First-principles data

Be<sub>2</sub>Zn<sub>3</sub>Se<sub>4</sub>Te (space group R3m) by r2SCAN+rVV10 → directionally averaged hole effective mass (harmonic mean) 0.364 m₀
ScCuGa<sub>2</sub> (space group R-3m) by DFT (LDA) → electronic DOS in a window of about ±0.2 eV centered on the Fermi energy 0.415 states/eV per atom, average band velocity magnitude at E<sub>F</sub> 6.054 10⁵ m/s
beta-V<sub>2</sub>O<sub>5</sub>, (001)-plane biaxial strain: -2.4% by rVV10 → calculated minimum direct energy gap 1.740 eV; vs expt.: unstrained V2O5 (Pmmn): smallest direct gap 2.3 eV (powder, diffuse reflectance)
PbSi7C2Ge6 (space group Imm2) by DFT-PBEsol → lowest ω<sub>opt</sub>(Γ) (< 0 if imaginary) 19.99 cm-1